Computed values

helvine (Be₃Mn₄Si₃O₁₂S) by r²SCAN+U → calculated band gap E_g 3.88 eV
AuCl3 [P21/c] by HSE06 hybrid DFT → calculated band gap E_g 2.77 eV
cubic scandia [Ia-3], on the r2SCAN structure by QSGW with the vertex → calculated band gap E_g 7.74 eV [measured: band gap 6.0 eV (cubic)]
red bronze KMo₃O₉, on the r2SCAN structure by DD-r²SCANH with spin-orbit coupling → calculated band gap E_g 1.24 eV
wurtzite ZnO [P63mc] by HSE06 hybrid DFT → calculated band gap E_g 2.49 eV [measured: band gap 3.2 eV (300 K)]
Ag2Nb(S2)(P2S6) [Pnma] by SCAN → calculated band gap E_g 1.91 eV
rhombohedral Bi₂MnTe₄ (manganese bismuth telluride) [R-3m] by r2SCAN meta-GGA → calculated band gap E_g 1.09 eV [measured: band gap 0.17 eV (single crystal, 30 K, infrared interband onset)]
cubic HoN (holmium mononitride) [Fm-3m] by HSE06 hybrid DFT (remark: 4f levels left out) → calculated band gap E_g 0.89 eV [measured: HoN (Fm-3m): smallest direct gap 1.48 eV (film, optical spectroscopy)]
chalcopyrite cadmium germanium arsenide, on the r2SCAN+rVV10 structure by HSE06 hybrid DFT → calculated band gap E_g 0.51 eV [measured: band gap 0.57 eV]
tetragonal Pb₃O₄ (lead(II,IV) oxide) [P4₂/mbc] by PBE0 → calculated band gap E_g 2.85 eV [measured: band gap 2.1 eV (powder, optical)]
Ba3Tb2P4S16 [Pbcn] by r²SCANh (remark: 4f levels left out) → calculated band gap E_g 3.38 eV
beta-iron(II) sulfate by r²SCAN+D4 → calculated band gap E_g 1.10 eV
orthorhombic CsBi₃Se₅ [Pnma], on the r2SCAN+rVV10 structure by G0W0@HSE06 → calculated band gap E_g 1.74 eV
rhombohedral Tl₃AsSe₃ (thallium arsenic selenide) [R3m], on the r2SCAN+rVV10 structure by HISS → calculated band gap E_g 1.14 eV [measured: band gap 1.3 eV]
orthorhombic Sr₂SnSe₅ [P2₁2₁2] by r²SCANh → calculated band gap E_g 1.93 eV
double perovskite strontium aluminum niobate by r²SCANh → calculated band gap E_g 4.37 eV
Ruddlesden-Popper Sr2TiO4 [I4/mmm] by r2SCAN meta-GGA → calculated band gap E_g 2.43 eV [measured: band gap 3.5 eV (powder, UV-Vis against BaSO4)]
BaFe12O19 [P63/mmc] by HSE06 hybrid DFT → calculated band gap E_g 2.72 eV
chalcopyrite cadmium tin phosphide [I-42d], on the r2SCAN+rVV10 structure by HSE06 hybrid DFT → calculated band gap E_g 1.20 eV [measured: band gap 1.16 eV (chalcopyrite, 300 K, direct, undoped)]
InCl3 [C2/m] by r²SCAN+D4 → calculated band gap E_g 4.14 eV
K2ZnSn2Se6 [P4/ncc] by HSE06, corrected for spin-orbit coupling → calculated band gap E_g 2.53 eV [measured: K2ZnSn2Se6 (tetragonal): band gap 1.71 eV]
orthorhombic BaLa₂In₂S₇ [Pbam], on the r2SCAN structure by HSE06 hybrid DFT → calculated band gap E_g 2.24 eV
cubic Cr₂₃C₆ [Fm-3m] by rVV10 → calculated band gap E_g 0.00 eV [measured: band gap 0 eV (metallic, no gap)]
tetragonal CdMoTeO₆ (cadmium telluromolybdate) [P-42₁m] by HSE06 hybrid DFT → calculated band gap E_g 4.50 eV [measured: band gap 3.59 eV (tetragonal)]